Within PBEsol, VTaAl6 in P4/mmm is found to have a Voigt–Reuss–Hill shear modulus of 107.6 GPa, a VRH Young's modulus of 254.2 GPa, a C11 of 250.3 GPa, a C12 of 100.4 GPa, a C13 of 53.44 GPa and a C33 of 281.7 GPa. monoclinic BiNbO₄ (bismuth niobate) in C2/c (+1% biaxial strain in the (001) plane) was studied in PBEsol (remark: without LO-TO splitting), where its highest Γ-point phonon frequency equals 740 cm-1. When unstrained BiNbO4 (Pnna) is measured, the highest zone-centre phonon is 894 cm⁻¹ (powder, Raman scattering at room temperature). Sc2AlIn in Fm-3m was studied in MS2, where its DOS within ~0.2 eV of EF equals 0.477 states/eV per atom and its mean Fermi speed equals 2.991 10⁵ m/s. Within PET-OMAD-S (machine-learned potential), monoclinic Cd₂ZnSTe₂ in Cm is found to have a Tr(κL)/3 at room temperature of 4.960 W/(m·K) and a Tr(κL)/3 at room temperature with zero isotopic mass variance of 5.059 W/(m·K). monoclinic IrN₂ (iridium pernitride) in P2₁/c (+2.4% biaxial strain in the (010) plane) was studied in r2SCAN, where its V/N equals 9.5 Å3/atom. Within TM, rhombohedral Ga₂AlIn₂N₅ in R3m is found to have a V/N of 12.9 Å3/atom. orthorhombic Na₂Au₂Se₃S in Amm2 was studied in r2SCAN (remark: without LO-TO splitting), where its highest Γ-point phonon frequency equals 311 cm-1. Within r2SCAN, cubic TiCrNiAl in F-43m (remark: without LO-TO splitting) is found to have a highest Γ-point phonon frequency of 321 cm-1.